Computed values

Nb5N6 (space group P63/mcm), -1.6% biaxial strain in the (10-10) plane; DFT-PBE; atomic volume: 10.9 Å³ per atom; vs experimental value: unstrained Nb5N6 (P63/mcm): volume 11.02 Å³/atom (diffraction)